DFT results

* MgGaTe2I (P2/m, no. 10): PET-OMAD-S (machine-learned potential) mean atomic volume 30.7 Å³/atom
* rock-salt CsF: r²SCAN crystal density 4.603 g/cm3, mean NN distance 3.015 Å, unit cell dimension a 6.029 Å, F-site bond length averaged over the 6 nearest neighbours 3.015 Å [measured: density 4.64 g/cm³ (single crystal), a = 6.01 Å (rock-salt, 298 K)]
* La3Si2 (P4/mbm), at 2 GPa: SevenNet-l3i5 (machine-learned potential) mean atomic volume 27.1 Å³/atom
* AlGa3O6 (R3), -1.6% biaxial strain in the (10-10) plane: PET-OMAD-S (machine-learned potential) strain energy 5.914 meV/atom, average in-plane stress (tensile positive) -6.370 GPa
* YSc2InN4 (I4/mmm, no. 139), strained +6.75% in shear between [110] and [001]: GGA-PBEsol (remark: doubtful: two programs disagree under PBEsol) frequency of the lowest Γ-point optical mode (negative values denote imaginary frequencies) 97.08 cm-1
* BaSrF4 (P4/nmm), +1% biaxial strain in the (001) plane: HSE06@PBE calculated min. direct gap 8.933 eV
* Sc5InN6 (Cmmm), +1.5% biaxial strain in the (100) plane: PET-OMAD-S (machine-learned potential) strain energy 6.347 meV/atom, average in-plane stress (tensile positive) 5.758 GPa
* FePtPd3Ni3 (P-4m2), +0.75% shear strain between [001] and [100]: GGA-PBE N(E) within ~0.2 eV of E_F 1.257 states/eV per atom, degree of spin polarisation around E_F -68.13 %, maximum local spin moment 3.149 μB, strain energy 0.203 meV/atom, shear stress 0.643 GPa
* Ga2AlAsSb2 (P3m1, no. 156): WC mean atomic volume 26.9 Å³/atom
* GeSi3C3Sn (R3m, no. 160): GGA-PBE mean atomic volume 14.4 Å³/atom
* SnGe2S3 (P-3m1, no. 164): PET-MAD-S 1.6 (machine-learned potential) c44 52.23 GPa
* Ga5P2As3 (R3m, no. 160), +2.25% strain along [11-20], no Poisson relaxation: GGA-PBEsol calculated min. direct gap 0.618 eV [measured: unstrained GaAs0.6P0.4 (alloy, F-43m): band gap 1.91 eV (300 K)]
* RhCu (Pmma): GGA-PBE magnetic moment per atom 0.37 μB/atom
* Ca2Sc2CAs2 (P-6m2, no. 187), in the Sr2Sc2CAs2 lattice: GGA-PBEsol mean NN distance 2.666 Å, Ca-site bond length averaged over the 4 nearest neighbours 2.905 Å
* SnGe2Te3 (I4/mmm, no. 139): SevenNet-l3i5 (machine-learned potential) mean atomic volume 29.2 Å³/atom
* CoNiSi4 (P4/mmm, no. 123): GGA-PBE N(E) within ~0.2 eV of E_F 0.202 states/eV per atom